DFT results

We ran r2SCAN on rhombohedral Co3IrPd4 (R-3m) and found that its energy of formation is 0.02 eV/atom. We ran r2SCAN on orthorhombic Zr25Pd3Ge12 (Ama2) and found that its energy of formation is -0.78 eV/atom. We ran r2SCAN+rVV10 on LiPtZn2 (Fm-3m) and found that its energy of formation is -0.57 eV/atom. We ran r2SCAN on tetragonal Ti2RuBi (P4/nmm) and found that its energy of formation is -0.28 eV/atom. We ran r2SCAN on triclinic Zn16GaGe15N32 (P1) and found that its energy of formation is -0.32 eV/atom. We ran r2SCAN on monoclinic Zn4GaAlAs2Se4 (Pm) and found that its energy of formation is -0.74 eV/atom. When tetragonal Fe2NiPt (I4/mmm) is calculated with r2SCAN, the energy of formation is -0.24 eV/atom. We ran r2SCAN on trigonal FePd3 (P-3m1) and found that its energy of formation is -0.11 eV/atom. Measurements on FePd3 (Pm-3m) find a formation enthalpy of -63.99 kJ/mol, or -0.1658 eV/atom (high-temperature direct synthesis calorimetry). When cubic Li3La3Sb4 (I-43d) is calculated with r2SCAN+rVV10, the energy of formation is -1.05 eV/atom. We ran r2SCAN on Han purple (BaCuSi2O6) (I4/mmm) and found that its energy of formation is -2.69 eV/atom. We ran r2SCAN on tetragonal PbMg15Te16 (P-4m2) and found that its energy of formation is -1.00 eV/atom. We ran r2SCAN+rVV10 on InPa2O6 (P21/m) (no spin) and found that its energy of formation is -3.28 eV/atom. We ran r2SCAN+rVV10 on GeSi3 (R-3m) and found that its energy of formation is 0.01 eV/atom. We ran r2SCAN on monoclinic Zn2Be3Te5 (P21) and found that its energy of formation is -0.49 eV/atom. We ran r2SCAN+rVV10 on monoclinic Os3Sb2S4 (P21/c) and found that its energy of formation is -0.20 eV/atom. We ran r2SCAN+U on NiGe(OH)6 (P-1) and found that its energy of formation is -1.32 eV/atom. We ran r2SCAN+rVV10 on Zn9Se8Cl2 (P-4m2) and found that its energy of formation is -0.91 eV/atom. When LuTi2N2 (Immm) is calculated with r2SCAN, the energy of formation is -1.64 eV/atom. When tetragonal La2YbAlBr3 (P4/mmm) is calculated with r2SCAN+rVV10, the energy of formation is -1.46 eV/atom. When AgCoO2 (P63/mmc) is calculated with r2SCAN+U+rVV10, the energy of formation is -0.93 eV/atom. We ran r2SCAN+D4 on hexagonal LaF3 (P63/mmc) and found that its energy of formation is -4.29 eV/atom. As measured, LaF3 (P-3c1) has a formation enthalpy of -1732 kJ/mol, or -4.488 eV/atom. When orthorhombic HfTe5 (Cmcm) is calculated with r2SCAN+D4, the energy of formation is -0.51 eV/atom. When trigonal Pt3Ga5Ge (P3m1) is calculated with r2SCAN, the energy of formation is -0.58 eV/atom. We ran r2SCAN+rVV10 on Ag4Mg14InSbTe20 (I-4) and found that its energy of formation is -0.72 eV/atom.